{"formula": "Cs2BaSrBi2", "sg": "P21/m", "xc": "hybrid DFT (HSE06)", "theoretical minimum direct band gap [eV]": 1.46}
{"formula": "NdCuOTe", "sg": "P4/nmm, no. 129", "xc": "hybrid DFT (HSE06)", "remark": "4f levels left out", "theoretical minimum direct band gap [eV]": 2.61}
{"formula": "CrOF", "sg": "Pca21, no. 29", "xc": "hybrid DFT (HSE06)", "theoretical minimum direct band gap [eV]": 4.12}
{"formula": "Sr2RuH6", "sg": "Fm-3m, no. 225", "xc": "hybrid DFT (HSE06)", "theoretical minimum direct band gap [eV]": 3.69}
{"formula": "K3Cu3As2", "sg": "R-3m, no. 166", "xc": "hybrid DFT (HSE06)", "theoretical minimum direct band gap [eV]": 2.06}
{"formula": "Tl3ScF6", "sg": "Cc, no. 9", "xc": "hybrid DFT (HSE06)", "theoretical minimum direct band gap [eV]": 4.74}
{"formula": "BaAgAuTe2", "sg": "Pnma, no. 62", "xc": "hybrid DFT (HSE06)", "theoretical minimum direct band gap [eV]": 1.11}
{"formula": "Li3PS4 (lithium tetrathiophosphate)", "sg": "R3c, no. 161", "xc": "hybrid DFT (HSE06)", "theoretical minimum direct band gap [eV]": 3.31}
{"formula": "Rb2Pd3S4", "sg": "Fddd, no. 70", "xc": "hybrid DFT (HSE06)", "theoretical minimum direct band gap [eV]": 2.40}
{"formula": "MnS2 (manganese disulphide)", "sg": "P-3m1, no. 164", "xc": "hybrid DFT (HSE06)", "theoretical minimum direct band gap [eV]": 0.98}
{"formula": "Rb2CoSe2", "sg": "Ibam, no. 72", "xc": "r²SCAN+rVV10", "theoretical minimum direct band gap [eV]": 1.58}
{"formula": "CdGaAlTe4", "sg": "I-4", "xc": "hybrid DFT (HSE06)", "theoretical minimum direct band gap [eV]": 2.39}
{"formula": "ordered Ba0.5Sr0.5I2", "sg": "Pm, no. 6", "xc": "r²SCAN+rVV10", "theoretical minimum direct band gap [eV]": 4.02}
{"formula": "TlPb2LuS4", "sg": "Cmmm", "xc": "hybrid DFT (HSE06)", "theoretical minimum direct band gap [eV]": 1.79}
{"formula": "CeAlF6", "sg": "R-3, no. 148", "xc": "r²SCAN+U", "theoretical minimum direct band gap [eV]": 2.31}
{"formula": "KNbWO6", "sg": "Cm, no. 8", "xc": "DFT (r2SCAN)", "theoretical minimum direct band gap [eV]": 2.32}
{"formula": "Ba2PtTe", "sg": "R-3m, no. 166", "xc": "hybrid DFT (HSE06)", "theoretical minimum direct band gap [eV]": 1.73}
{"formula": "Ca2LuSbO6", "sg": "R3, no. 146", "xc": "r²SCANh", "theoretical minimum direct band gap [eV]": 5.56, "theoretical Eg (with SOC) [eV]": 5.28, "density [g/cm³]": 6.03, "energy relative to the most stable decomposition products [meV per atom]": 24}
{"formula": "Li3NbS4", "sg": "I-42m, no. 121", "observed": "Li3NbS4 (rock salt): density 2.92 g/cm³ (powder, mechanochemically prepared, may contain amorphous phase, gas pycnometry)", "xc": "hybrid DFT (HSE06)", "theoretical minimum direct band gap [eV]": 3.63, "density [g/cm³]": 2.31, "energy relative to the most stable decomposition products [meV per atom]": 29}
{"formula": "CdSc(CO3)2", "sg": "R-3, no. 148", "xc": "DFT (r2SCAN)", "theoretical minimum direct band gap [eV]": 0.72}
{"formula": "CsNaCdTe2", "sg": "Cccm, no. 66", "xc": "HSEsol", "theoretical minimum direct band gap [eV]": 2.41, "density [g/cm³]": 4.78, "energy relative to the most stable decomposition products [meV per atom]": -14}
{"formula": "TlBa2O3Br", "sg": "P63/mmc, no. 194", "xc": "hybrid DFT (HSE06)", "theoretical minimum direct band gap [eV]": 3.41}
{"formula": "huanzalaite (magnesium wolframate)", "observed": "band gap 4.95 eV (77 K, excitation threshold of thermally stimulated luminescence)", "xc": "hybrid DFT (HSE06)", "theoretical minimum direct band gap [eV]": 4.94}
{"formula": "Co2Cr3MoS8", "sg": "R-3m", "xc": "DFT (r2SCAN)", "theoretical minimum direct band gap [eV]": 0.45}
{"formula": "AgBa2InO4", "sg": "P4/mmm, no. 123", "xc": "hybrid DFT (HSE06)", "theoretical minimum direct band gap [eV]": 3.30}
{"formula": "Be13C5N2", "sg": "I-4m2, no. 119", "xc": "DFT (PBE)", "theoretical minimum direct band gap [eV]": 1.55}
{"formula": "CaLaH5", "sg": "P4/mmm, no. 123", "xc": "hybrid DFT (HSE06)", "theoretical minimum direct band gap [eV]": 2.69}
{"formula": "CsBaCl3", "sg": "Imma, no. 74", "xc": "DFT (PBE)", "theoretical minimum direct band gap [eV]": 5.10}
{"formula": "Ac2Te2ClF", "sg": "P4/nmm, no. 129", "xc": "hybrid DFT (HSE06)", "theoretical minimum direct band gap [eV]": 1.65}
{"formula": "CdIn2O4 (cadmium indium oxide)", "sg": "P4122, no. 91", "xc": "DFT (r2SCAN)", "theoretical minimum direct band gap [eV]": 0.91}
{"formula": "HgZnGeS4", "sg": "P-42c, no. 112", "xc": "hybrid DFT (HSE06)", "theoretical minimum direct band gap [eV]": 2.67, "theoretical Eg (with SOC) [eV]": 2.45, "density [g/cm³]": 4.68, "energy relative to the most stable decomposition products [meV per atom]": 19}
{"formula": "Li3CaMg2N3", "sg": "R3m", "xc": "hybrid DFT (HSE06)", "theoretical minimum direct band gap [eV]": 1.56}